| compound | space group | system | theory | calculated band gap E_g [eV] | measured |
|---|---|---|---|---|---|
| rutile (TiO₂) | - | - | HSE06 | 3.26 | band gap 3.03 eV (rutile, bulk) |
| Sc₂GeHfO₇(010) surface | Cm | thickness t = 13.2 Å | HSEsol | 5.55 | - |
| ordered Al₀.₇₅In₀.₂₅As | P-43m | - | r2SCAN | 1.89 | - |
| chalcopyrite CuInSe2 | I-42d | (110) surface, 4.1 Å film | HSE06 | 2.13 | bulk CuInSe2 (chalcopyrite, I-42d): band gap 1.02 eV (approximate) |
| t-ZrO₂(100) surface | - | thickness t = 14.3 Å | PBE0@PBE | 6.14 | bulk ZrO2 (tetragonal, P42/nmc): band gap 5.8 eV |
| MgZnO2 | P3m1 | (11-20) surface, 8.2 Å film | r2SCAN | 2.64 | MgZnO2 (alloy, P63mc): band gap 4.5 eV (film) |
| thallium aluminum indium selenide Tl₂AlInSe₄ | I-42m | (100) face, thickness t = 12.0 Å | HSE06@PBE | 1.42 | - |
| copper tin oxide CuSnO₂ | P4mm | sheet, thickness of 4 layers | rev-vdW-DF2 | 0.00 | - |